Simulation summary

Q: What does SevenNet-l3i5 (machine-learned potential) give for intermetallic TiPt5 in Cmmm?
A: The shear modulus (Hill average) is 64.08 GPa, the Young's modulus (Hill average) is 175.9 GPa, the Poisson's ratio (Hill average) is 0.373, the longitudinal speed of sound in a polycrystal is 4.158 km/s, the transverse speed of sound in a polycrystal is 1.873 km/s and the elastic Debye temperature is 252.2 K.

Q: What does PET-OMat-S (machine-learned potential) give for hafnium palladium zinc silicide (HfPdZnSi2) in I-4m2?
A: The shear modulus (Hill average) is 50.78 GPa, the Young's modulus (Hill average) is 136.5 GPa, the elastic constant C11 is 202.5 GPa, the elastic constant C12 is 119.8 GPa, the elastic constant C13 is 112.5 GPa and the elastic constant C33 is 215.0 GPa.

Q: What does PET-OMat-S (machine-learned potential) give for beryllium sodium tin sulfide (BeNa2SnS4) in I-4?
A: The shear modulus (Hill average) is 15.41 GPa, the Young's modulus (Hill average) is 40.33 GPa, the elastic constant C11 is 72.09 GPa, the elastic constant C12 is 25.44 GPa, the elastic constant C13 is 29.66 GPa and the elastic constant C33 is 32.06 GPa.

Q: What does PET-MAD-S 1.6 (machine-learned potential) give for Li2MgCdBiSb in Pmm2?
A: The shear modulus (Hill average) is 24.77 GPa, the Young's modulus (Hill average) is 61.03 GPa, the Poisson's ratio (Hill average) is 0.232, the longitudinal speed of sound in a polycrystal is 3.682 km/s, the transverse speed of sound in a polycrystal is 2.176 km/s and the elastic Debye temperature is 243.9 K.

Task: estimate the SevenNet-l3i5 (machine-learned potential) result for Mg2Hg3Te5 in I-4m2.
Answer: shear modulus (Hill average) 11.72 GPa, Young's modulus (Hill average) 31.52 GPa, elastic constant C11 53.27 GPa, elastic constant C12 19.52 GPa, elastic constant C13 29.26 GPa and elastic constant C33 41.97 GPa

Q: What does PET-OMAD-S (machine-learned potential) give for indium gallium aluminum nitride (InGaAl2N4) in Cm?
A: The shear modulus (Hill average) is 85.66 GPa, the Young's modulus (Hill average) is 220.8 GPa, the Poisson's ratio (Hill average) is 0.289, the Vickers hardness (empirical estimate) is 12.94 GPa, the longitudinal speed of sound in a polycrystal is 7.490 km/s and the transverse speed of sound in a polycrystal is 4.083 km/s.

Task: estimate the MACE-MPA-0 (machine-learned potential) result for Y2Ag2TeSSe2 in Cm.
Answer: shear modulus (Hill average) 24.51 GPa, Young's modulus (Hill average) 63.00 GPa, highest zone-centre vibration of the computed cell 223.9 cm⁻¹, energy of mixing from YAgSSe and YAgTeSe in the Cmm2 structure 3.804 meV/atom, Poisson's ratio (Hill average) 0.285 and longitudinal speed of sound in a polycrystal 3.752 km/s

Task: estimate the SevenNet-0 (machine-learned potential) result for Tl2PbI2Cl2 in Cm.
Answer: shear modulus (Hill average) 2.39 GPa, Young's modulus (Hill average) 6.48 GPa, highest zone-centre vibration of the computed cell 153.7 cm⁻¹, Poisson's ratio (Hill average) 0.356, longitudinal speed of sound in a polycrystal 1.425 km/s and transverse speed of sound in a polycrystal 0.674 km/s

Task: estimate the PET-OMat-S (machine-learned potential) result for Mo2RhNi in Pmmm.
Answer: shear modulus (Hill average) 108.6 GPa, Young's modulus (Hill average) 283.7 GPa, Poisson's ratio (Hill average) 0.307, longitudinal speed of sound in a polycrystal 6.089 km/s, transverse speed of sound in a polycrystal 3.216 km/s and elastic Debye temperature 444.3 K

Task: estimate the GGA-PBEsol result for KGaO2 (potassium metagallate) in P63/mmc.
Answer: shear modulus (Hill average) 60.96 GPa, Young's modulus (Hill average) 156.1 GPa, elastic constant C11 215.7 GPa, elastic constant C12 99.36 GPa and elastic constant C13 49.77 GPa

Task: estimate the rVV10 result for As2Sb2SeSTe4 in P2/m.
Answer: shear modulus (Hill average) 21.04 GPa, Young's modulus (Hill average) 52.85 GPa and Poisson's ratio (Hill average) 0.256

Q: What does PET-OMAD-S (machine-learned potential) give for WNbCu3Al3 in P4mm?
A: The shear modulus (Hill average) is 66.54 GPa, the Young's modulus (Hill average) is 173.7 GPa, the elastic constant C11 is 205.9 GPa, the elastic constant C12 is 135.7 GPa, the elastic constant C13 is 110.5 GPa and the elastic constant C33 is 213.0 GPa.

Task: estimate the MACE-MPA-0 (machine-learned potential) result for V2Ni2GeSi in P4mm.
Answer: shear modulus (Hill average) 76.10 GPa, Young's modulus (Hill average) 199.8 GPa, elastic constant C11 233.9 GPa, elastic constant C12 171.3 GPa, elastic constant C13 129.0 GPa and elastic constant C33 274.7 GPa

Task: estimate the HSE result for AlB3P2Sb2 in Cmm2.
Answer: shear modulus (Hill average) 81.10 GPa, Young's modulus (Hill average) 194.8 GPa, Poisson's ratio (Hill average) 0.201, Vickers hardness (empirical estimate) 12.25 GPa, longitudinal speed of sound in a polycrystal 6.943 km/s and transverse speed of sound in a polycrystal 4.248 km/s

Task: estimate the SevenNet-0 (machine-learned potential) result for intermetallic Lu2IrNi3 in R-3m.
Answer: shear modulus (Hill average) 38.29 GPa, Young's modulus (Hill average) 104.9 GPa, elastic constant C11 207.2 GPa, elastic constant C12 106.2 GPa, elastic constant C13 104.6 GPa and elastic constant C33 171.8 GPa

Task: estimate the MACE-MPA-0 (machine-learned potential) result for Cu5AgO2 in Cm.
Answer: shear modulus (Hill average) 20.95 GPa, Young's modulus (Hill average) 58.57 GPa, highest zone-centre vibration of the computed cell 485.9 cm⁻¹, Poisson's ratio (Hill average) 0.398, longitudinal speed of sound in a polycrystal 4.013 km/s and transverse speed of sound in a polycrystal 1.654 km/s

Task: estimate the PET-MAD-S 1.6 (machine-learned potential) result for NaCaBN2 in I-4m2.
Answer: shear modulus (Hill average) 9.25 GPa, Young's modulus (Hill average) 26.34 GPa, elastic constant C11 81.39 GPa, elastic constant C12 49.92 GPa, elastic constant C13 43.46 GPa and elastic constant C33 85.13 GPa

Task: estimate the PET-OMAD-S (machine-learned potential) result for NaBeP in P-6m2.
Answer: shear modulus (Hill average) 36.43 GPa, Young's modulus (Hill average) 88.23 GPa, elastic constant C11 162.8 GPa, elastic constant C12 30.98 GPa, elastic constant C13 7.70 GPa and elastic constant C33 77.11 GPa

Task: estimate the MACE-MPA-0 (machine-learned potential) result for intermetallic BaMg2Au in R3m.
Answer: shear modulus (Hill average) 13.50 GPa, Young's modulus (Hill average) 34.81 GPa, elastic constant C11 55.22 GPa, elastic constant C12 26.89 GPa, elastic constant C13 13.89 GPa and elastic constant C33 37.26 GPa

Q: What does PET-MAD-S 1.6 (machine-learned potential) give for TiNbCN in I-4m2?
A: The shear modulus (Hill average) is 160.0 GPa, the Young's modulus (Hill average) is 399.1 GPa, the elastic constant C11 is 567.6 GPa, the elastic constant C12 is 109.3 GPa, the elastic constant C13 is 110.0 GPa and the elastic constant C33 is 573.1 GPa.
In experiments on TiNbCN (alloy, Fm-3m), the Young's modulus is 460 GPa (sound velocity).

Task: estimate the MACE-MPA-0 (machine-learned potential) result for Mg2SeTe in P4/mmm.
Answer: shear modulus (Hill average) 30.74 GPa, Young's modulus (Hill average) 76.72 GPa, elastic constant C11 92.08 GPa, elastic constant C12 25.71 GPa, elastic constant C13 31.64 GPa and elastic constant C33 94.71 GPa

Task: estimate the PET-OMat-S (machine-learned potential) result for intermetallic VPt3Zn2 in P4/mmm.
Answer: shear modulus (Hill average) 73.88 GPa, Young's modulus (Hill average) 195.6 GPa, elastic constant C11 323.1 GPa, elastic constant C12 89.61 GPa, elastic constant C13 148.0 GPa and elastic constant C33 246.7 GPa

Task: estimate the MACE-MPA-0 (machine-learned potential) result for intermetallic ScY3Ag2 in P4/mmm.
Answer: shear modulus (Hill average) 25.75 GPa, Young's modulus (Hill average) 66.73 GPa, elastic constant C11 85.84 GPa, elastic constant C12 35.09 GPa, elastic constant C13 44.89 GPa and elastic constant C33 68.80 GPa

Q: What does HSE give for TiAlNb2O8 in C222?
A: The shear modulus (Hill average) is 60.09 GPa, the Young's modulus (Hill average) is 163.8 GPa, the Poisson's ratio (Hill average) is 0.363, the longitudinal speed of sound in a polycrystal is 7.803 km/s, the transverse speed of sound in a polycrystal is 3.621 km/s and the elastic Debye temperature is 534.3 K.